First-principles data

With SevenNet-l3i5 (machine-learned potential), we obtain for ThPdSn (F-43m, no. 216) (on the lattice of ThNiSn) (remark: without LO-TO splitting) a highest Γ-point phonon frequency of 146 cm-1.

With PBEsol, we obtain for GaAlN2 (P3m1, no. 156) (+1% biaxial strain in the (0001) plane) a cell volume per atom of 11.1 Å^3/atom.

Calculations on KAlNCl (R3m, no. 160) with vdW-DF-cx yield a lowest zone-center optical phonon frequency (negative if imaginary) of -119.4 cm-1.

Calculations on Al2O3 (R-3, no. 148) with CHGNet 0.3.0+D3(BJ) (machine-learned potential) yield a cell volume per atom of 9.0 Å^3/atom. Experimentally, Al2O3 (R-3c) has a volume of 8.49 Å³/atom (diffraction).

With HSEsol, we obtain for VCr2AlO6 (R3, no. 146) (+2% biaxial strain in the (0001) plane, other dimensions held) (remark: not the ground state) a net magnetic moment μ of 0.80 μB per atom.

Calculations on GeSb2S2Te2 (R3m, no. 160) (+3% biaxial strain in the (0001) plane) with rVV10 yield an elastic strain energy of 12.20 meV per atom and a mean biaxial stress (tension positive) of 2.235 GPa.

Calculations on AlRuO3 (Pm-3m, no. 221) with MACE-MPA-0 (machine-learned potential) (remark: not the ground state) yield a formation energy per atom of -1.16 eV atom⁻¹.

With PBEsol, we obtain for Al3GaP4 (Cm) a lowest zone-center optical phonon frequency (negative if imaginary) of 88.98 cm-1, an orientationally averaged electronic relative permittivity εr,∞ of 8.947 and a directionally averaged long-wavelength refractive index of 2.991.

Calculations on a 2D sheet of PtS2 (+1.2% biaxial strain in its plane) with rSCAN yield an IP of 6.71 eV.

With LDA, we obtain for Pd5InAs (P4/mmm) (+1.5% biaxial strain in the (001) plane) a near-Fermi-level density of states (DOS, window half-width ≈ 0.2 eV) of 0.168 states/eV per atom.

With PBEsol, we obtain for MnFe3Ni12 (P4/mmm, no. 123) (-0.8% biaxial strain in the (001) plane) a near-Fermi-level density of states (DOS, window half-width ≈ 0.4 eV) of 0.842 states/eV per atom, a spin polarization near EF of -37.85 %, a largest local magnetic moment (spin contribution) of 3.098 Bohr magnetons, an elastic strain energy of 1.338 meV per atom and a mean biaxial stress (tension positive) of -2.479 GPa.

With PBEsol, we obtain for MnCo3 (Pm-3m, no. 221) a single-crystal elastic constant C12 of 115.6 GPa, a single-crystal elastic constant C44 of 225.8 GPa, a largest local magnetic moment (spin contribution) of 2.076 Bohr magnetons, a ν_VRH of 0.155, a longitudinal sound speed in the polycrystalline material of 6.592 km s⁻¹ and a polycrystalline shear wave velocity of 4.211 km s⁻¹. Experiment gives Co0.75Mn0.25 (alloy, Fm-3m) an ordered moment of 0.6 μB (for Co, average moment).

With MACE-MPA-0 (machine-learned potential), we obtain for PbSnTi2O6 (P4/mmm, no. 123) a formation energy per atom of -2.39 eV atom⁻¹.

Calculations on WCoNi2Si8 (P4mm, no. 99) with PET-OMat-S (machine-learned potential) yield a cell volume per atom of 13.8 Å^3/atom.

Calculations on PbVCSn (P3m1) with PET-OMat-S (machine-learned potential) yield a lowest zone-center optical phonon frequency (negative if imaginary) of 42.25 cm-1.

Calculations on Ti7C3N4 (I4mm, no. 107) (+1% biaxial strain in the (001) plane) with PET-OMat-S (machine-learned potential) yield a cell volume per atom of 10.0 Å^3/atom.

With r2SCAN, we obtain for LaYTa2O8 (C2, no. 5) (+1.5% biaxial strain in the (001) plane, other dimensions held) a calculated bandgap of 4.65 eV.

Calculations on Ru2Ir2Cu3Al7 (P4mm, no. 99) (+2.4% biaxial strain in the (100) plane) with PET-OMAD-S (machine-learned potential) yield an elastic strain energy of 10.66 meV per atom and a mean biaxial stress (tension positive) of 5.302 GPa.

With PBE, we obtain for CrMoN2 (P-3m1, no. 164) (at 8 GPa) (remark: doubtful) a calculated bandgap of 0.00 eV.

With GFN1-xTB (tight binding), we obtain for Ag2Br3 (R-3c, no. 167) a near-Fermi-level density of states (DOS, window half-width ≈ 0.2 eV) of 1.141 states/eV per atom.

Calculations on a 2D sheet of InGaS2 (on the lattice of InGaSe2) with PBEsol (remark: doubtful) yield a CBM depth below vacuum of 4.88 eV.

Calculations on FeB2 (P6/mmm, no. 191) with r2SCAN yield a calculated bandgap of 0.00 eV.

Calculations on MgZnO2 (R-3m, no. 166) with PBE+D3(BJ) yield an incompressibility of 156 GPa.

Calculations on Cd2Ta2O7 (Fd-3m, no. 227) with PW91+U yield a cell volume per atom of 13.2 Å^3/atom. When it is measured, the volume is 12.71 Å³/atom (diffraction).

With PBE, we obtain for Ge6SSe3Te2 (Pm, no. 6) a calculated bandgap of 0.21 eV.

With HSE06@PBE, we obtain for Al2AsSb (C222, no. 21) (-4.5% uniaxial strain along [100]) a calculated smallest direct gap of 1.655 eV.

Calculations on TiSi2 (Fm-3m, no. 225) with PBEsol yield a mass per unit volume of 3.396 g/cm^3, a mean nearest-neighbour (NN) spacing of 2.547 angstrom, an a-axis length of 5.882 angstrom and a smallest separation between any titanium atom and another atom of 2.547 angstrom. When TiSi2 (Fddd) is measured, the density is 4.13 g/cm³ (pycnometry).

With r2SCAN, we obtain for TlIn2 (P6/mmm, no. 191) (remark: doubtful: differences from other cells or methods may come from unequal k-meshes, smearings or other settings) a lowest zone-center optical phonon frequency (negative if imaginary) of 27.25 cm-1.

With PET-OMat-S (machine-learned potential), we obtain for Sn4S5TeSe2 (Cm, no. 8) a formation energy per atom of -0.33 eV atom⁻¹.

With PET-MAD-S 1.6 (machine-learned potential), we obtain for NaBiTi2O6 (R3, no. 146) a cell volume per atom of 11.8 Å^3/atom.

With PBE, we obtain for BaCu2PBr (I4mm, no. 107) (+1% biaxial strain in the (001) plane) a lattice strain perpendicular to the (001) planes of -0.232 %.

With MS2, we obtain for Zr2SSeTe2 (P3m1) (on the lattice of Mo2SSeTe2) a near-Fermi-level density of states (DOS, window half-width ≈ 0.2 eV) of 0.902 states/eV per atom.